First-principles data

Ca3Fe2Si3O12 [Ia-3d] by rVV10 (remark: in its own antiferromagnetic order) -> magnetic moment 0.00 μB per atom
wurtzite CdS [P63mc], on the r2SCAN+rVV10 structure by diffusion Monte Carlo -> cohesive energy 2.74 eV per atom; vs observed: cohesive energy 538 kJ/mol (heats of formation)
monazite-(Nd) (neodymium phosphate) by vdW-DF-cx -> elastic constant C33 205 GPa, elastic constant C44 56.5 GPa, elastic constant C66 53.1 GPa
CoP3 [Im-3] by LAK -> bulk modulus 128 GPa; vs observed: bulk modulus 152 GPa (skutterudite)
C15 lanthanum dialuminide by revTPSS -> formation energy -0.51 eV per atom; vs observed: formation enthalpy -151 kJ/mol (cubic, 298 K)
double perovskite barium magnesium tungstate by HSEsol -> electronic permittivity 4.10
HfPtSn [F-43m] by DFT-PBEsol -> volume 20.9 Å³ per atom; vs observed: volume 20.94 Å³/atom (diffraction)
xenotime-type scandium phosphate by MS2 (remark: without LO-TO splitting) -> highest zone-center phonon 1077 cm⁻¹
tetragonal calcium tungstate by r²SCAN0 -> volume 12.8 Å³ per atom; vs observed: volume 13.03 Å³/atom (diffraction)
T′-phase neodymium cuprate, using the r2SCAN-rVV10 relaxed structure by DFT-HSE06 (remark: on the structure from r²SCAN+rVV10) -> electronic permittivity 4.72
potassium lead chloride (KPb2Cl5) [P21/c] by PBE+D3 (remark: it relaxed far from the starting structure) -> lattice constant a 8.837 Å, lattice constant b 7.911 Å, lattice constant c 12.524 Å, cell angle β 90.01 degrees
rock-salt rubidium fluoride by RPBE -> static dielectric constant 9.3; vs observed: static permittivity 6.48 (290 K)
UO2 [Fm-3m] by BEEF-vdW -> elastic constant C33 344 GPa, elastic constant C44 57.8 GPa, elastic constant C66 57.8 GPa; vs observed: C44 59.7 GPa (experiment of Fritz)
bismuth selenoiodide (BiSeI) [Pnma] by vdW-DF2 -> volume 38.8 Å³ per atom; vs observed: volume 32.34 Å³/atom (293 K, diffraction)
strontium selenate (SrSeO4) [P21/c] by DFT-r2SCAN -> formation energy -1.86 eV per atom; vs observed: formation enthalpy -1156 kJ/mol (monoclinic)
Cs2CdGe3S8 [P212121] by r²SCANh -> calculated least direct gap 3.49 eV; vs observed: band gap 3.38 eV (orthorhombic)
Tl2SeO4 [Pnma] by revPBE+D3 (remark: D3 may have made this false) -> calculated band gap 3.56 eV
zinc indium telluride (ZnIn2Te4) [I-4], using the r2SCAN-rVV10 relaxed structure by CAM-B3LYP -> calculated band gap 4.03 eV; vs observed: band gap 1.4 eV (indirect, photoconductivity)
2H-MoSe2 [P63/mmc] by BEEF-vdW -> elastic constant C33 14.3 GPa, elastic constant C44 4.6 GPa, elastic constant C66 58.3 GPa; vs observed: C33 54.9 GPa (femtosecond pump-probe), C44 17.75 GPa (Raman spectroscopy), C66 71 GPa (single crystal, micro-Brillouin light scattering)
rock-salt NaF [Fm-3m] by BLYP -> isotropic shear modulus 29.5 GPa, isotropic Young's modulus 72.5 GPa, isotropic Poisson's ratio 0.228, elastic constant C11 88.4 GPa, elastic constant C12 22.4 GPa, elastic constant C13 22.4 GPa; vs observed: shear modulus 30.7 GPa, Young's modulus 76 GPa, Poisson's ratio 0.24 (cubic, polycrystal, 293 K), C11 97 GPa, C12 24.4 GPa (rock-salt)
demicheleite-(Br) (BiSBr) [Pnma] by AM05 (remark: it relaxed far from the starting structure) -> calculated least direct gap 1.76 eV; vs observed: BiSBr (Pnma): smallest direct gap 1.97 eV (nanostructure, diffuse reflectance)
potassium cyanide (KCN) [Pmmn] by HSE06+D3 -> volume 21.8 Å³ per atom
cobalt(II) titanate (CoTiO3) [R-3], at the r2SCAN+U geometry by DFT-HSE06 -> calculated band gap 3.67 eV; vs observed: band gap 2.2 eV
Cs2HgSe2 [Pbam] by rev-vdW-DF2 -> formation energy -0.90 eV per atom